{"compound": "HfTiSSe3", "system": "isolated sheet", "method": "HSE", "electron affinity χ [eV]": 5.21}
{"compound": "barium strontium silicide (BaSrSi)", "space_group": "Pnma, orthorhombic", "system": "(100) facet, 16.8-Å-thick slab", "method": "BLYP", "remark": "doubtful: the gap is so narrow that the bands may be crossed or inverted", "theoretical Eg (direct) [eV]": 0.028}
{"compound": "wurtsalt ZnZrN2", "space_group": "P3m1", "system": "(11-20) surface, 9.8 Å film", "method": "HSE", "theoretical energy gap [eV]": 3.28}
{"compound": "indium gallium antimonide (InGaSb2)", "space_group": "Pmn2_1, orthorhombic", "system": "(110) facet, 8.7-Å-thick slab", "method": "GGA-PBEsol", "surface energy per unit area [J m-2]": 0.57}
{"compound": "niobium tungsten telluride (NbWTe4)", "space_group": "P-3m1, trigonal", "system": "neutral niobium vacancy, 48-atom supercell, referenced to the pure elements", "method": "r2SCAN+SOC", "remark": "doubtful: it includes the strain energy of another functional's geometry", "defect formation enthalpy ΔHf [eV]": 2.56}
{"compound": "CrIrCo2 intermetallic", "space_group": "Cmcm, orthorhombic", "method": "GGA-PBEsol", "V/N [Å^3/atom]": 11.2}
{"compound": "platinum bismuth telluride (Pt2BiTe3)", "space_group": "P-3m1, trigonal", "method": "r2SCAN+D3(BJ)+SOC", "electronic density of states near the Fermi level (within about 0.4 eV) [states/eV per atom]": 0.360}
{"compound": "scandium nickel aluminum silicide (Sc3NiAl3Si2)", "space_group": "P-62m, hexagonal", "method": "r²SCAN", "electronic density of states near the Fermi level (within about 0.2 eV) [states/eV per atom]": 0.407}
{"compound": "TiGeO4", "space_group": "I41/a", "method": "HSE", "Hill-averaged shear modulus GH [GPa]": 48.54, "modulus of elasticity (Hill average) [GPa]": 135.1, "second-order elastic constant C11 [GPa]": 497.5, "second-order elastic constant C12 [GPa]": 194.4, "second-order elastic constant C13 [GPa]": 123.4, "second-order elastic constant C33 [GPa]": 204.3}
{"compound": "Sc3Cu3SiGe2", "space_group": "P31m", "method": "DFT-LDA", "electronic density of states near the Fermi level (within about 0.4 eV) [states/eV per atom]": 0.251}
{"compound": "Ga4As3Sb", "space_group": "Pmm2, orthorhombic", "system": "neutral arsenic vacancy (site 1 of 2), 32-atom supercell, referenced to the pure elements", "method": "HSE", "remark": "doubtful: it includes the strain energy of another functional's geometry", "defect formation enthalpy ΔHf [eV]": 3.75}
{"compound": "HfZr3N4", "space_group": "P4/mmm", "system": "(110) surface, 11.4 Å film", "method": "r²SCAN", "remark": "doubtful", "electronic density of states near the Fermi level (within about 0.2 eV) [states/eV per atom]": 0.302}
{"compound": "cesium manganese chloride (Cs2MnCl4)", "space_group": "C2/m, monoclinic", "system": "bismuth-on-manganese substitution, sublattice concentration 1/4", "method": "DD-RSH-CAM", "theoretical energy gap between occupied and unoccupied states [eV]": 2.611, "net spin magnetization integrated over the cell [Bohr magnetons]": 4, "max. atomic spin moment ms [Bohr magnetons]": 4.675}
{"compound": "Ir2CoZn intermetallic", "space_group": "I-4m2, tetragonal", "system": "(100) facet, 9.2-Å-thick slab", "method": "r²SCAN", "work function Φ [eV]": 5.05}
{"compound": "scheelite-type BaWO4", "system": "lead-on-tungsten substitution, 12.5% Pb substitution", "method": "GGA-PBEsol", "net spin magnetization integrated over the cell [Bohr magnetons]": 2, "max. atomic spin moment ms [Bohr magnetons]": 0.424}
{"compound": "AgCu intermetallic", "space_group": "R-3m, rhombohedral", "system": "nickel-on-copper substitution (site 2 of 3), 20% Ni substitution", "method": "r²SCAN", "electronic density of states near the Fermi level (within about 0.4 eV) [states/eV per atom]": 0.412, "spin polarisation of the electronic states near the Fermi level [%]": -26.47, "net spin magnetization integrated over the cell [Bohr magnetons]": 0.466, "max. atomic spin moment ms [Bohr magnetons]": 0.519}
{"compound": "YNi3Zn2 intermetallic", "space_group": "Cmmm, orthorhombic", "system": "neutral oxygen in an interstitial position, periodic cell with 36 atoms", "method": "DFT-LDA", "electronic density of states near the Fermi level (within about 0.4 eV) [states/eV per atom]": 0.629}
{"compound": "Nb5Ir4Zn intermetallic", "space_group": "P4/mmm, tetragonal", "system": "neutral iridium vacancy (site 2 of 2), periodic cell with 40 atoms", "method": "r²SCAN", "electronic density of states near the Fermi level (within about 0.4 eV) [states/eV per atom]": 0.780}
{"compound": "Sb2STe2", "space_group": "Cm", "system": "Br substituting for S (3-fold site), 1 in 6", "method": "rev-vdW-DF2", "substitution energy [eV]": -0.35}
{"compound": "Nb5Pd4Au intermetallic", "space_group": "P4/mmm, tetragonal", "method": "BEEF-vdW", "electronic density of states near the Fermi level (within about 0.2 eV) [states/eV per atom]": 0.825}
{"compound": "CsRb3Ca2H8", "space_group": "Amm2", "method": "r²SCAN", "average electron effective mass [m0]": 0.79}
{"compound": "nickel cobalt selenide (NiCo2Se4)", "space_group": "C2/m, monoclinic", "system": "(010) facet, 7.1-Å-thick slab", "method": "GGA-PBEsol", "work function Φ [eV]": 5.08}
{"compound": "vanadium cobalt nickel silicide (V2CoNiSi2)", "space_group": "R-3m, rhombohedral", "system": "neutral silicon antisite on the nickel site, periodic cell with 24 atoms", "method": "PBEsol+DMFT", "max. long-lived d moment (PM state) [Bohr magnetons]": 0.810, "maximum instantaneous local moment of a d shell [Bohr magnetons]": 2.073}
{"compound": "Cd2ZnSeTe2(100) surface", "space_group": "I-4m2, tetragonal", "system": "8.8-Å-thick slab", "method": "HSEsol", "theoretical Eg (direct) [eV]": 2.095}
{"compound": "Ti5NiGa4 intermetallic", "space_group": "P4/mmm, tetragonal", "method": "r²SCAN", "formation energy per atom [eV per atom]": -0.49}
{"compound": "Bi3SbAs4Se4", "space_group": "Cm", "method": "rev-vdW-DF2", "V/N [Å^3/atom]": 27.6}
{"compound": "BaCuAs", "space_group": "P213", "system": "(001) surface, 9.9 Å film", "method": "r2SCAN+SOC", "remark": "doubtful: it includes the strain energy of another functional's geometry", "surface energy per unit area [J m-2]": 0.64}
{"compound": "strontium copper germanide (SrCu3Ge2)", "space_group": "C2/m, monoclinic", "system": "(110) facet, 11.6-Å-thick slab", "method": "HSE", "electronic density of states near the Fermi level (within about 0.2 eV) [states/eV per atom]": 0.349}
{"compound": "tetragonal BiOBr", "space_group": "P4/nmm, tetragonal", "system": "neutral oxygen vacancy, periodic cell with 24 atoms", "method": "GW (G₀W₀@r2SCAN)", "theoretical largest spacing between adjacent energy levels near the Fermi level [eV]": 2.504, "theoretical energy gap between occupied and unoccupied states [eV]": 2.504, "experimental value": "undoped BiOBr (P4/nmm): band gap = 2.83 eV (powder, diffuse reflectance)"}
{"compound": "titanium selenide (Ti2Se3)", "space_group": "R-3c, rhombohedral", "method": "PET-OMAD-S (machine-learned potential)", "formation energy per atom [eV per atom]": -1.17}
{"compound": "NbW4S10", "space_group": "Cm", "system": "sheet, 1 layer", "method": "PET-OMAD-S (machine-learned potential)", "remark": "doubtful: it includes the strain energy of another functional's geometry", "formation energy per atom [eV per atom]": -0.95}
{"compound": "Cu2HgGeSe2Te2", "space_group": "C2, monoclinic", "system": "indium-on-mercury substitution, sublattice concentration 1/4", "method": "GGA-PBEsol", "electronic density of states near the Fermi level (within about 0.4 eV) [states/eV per atom]": 0.196}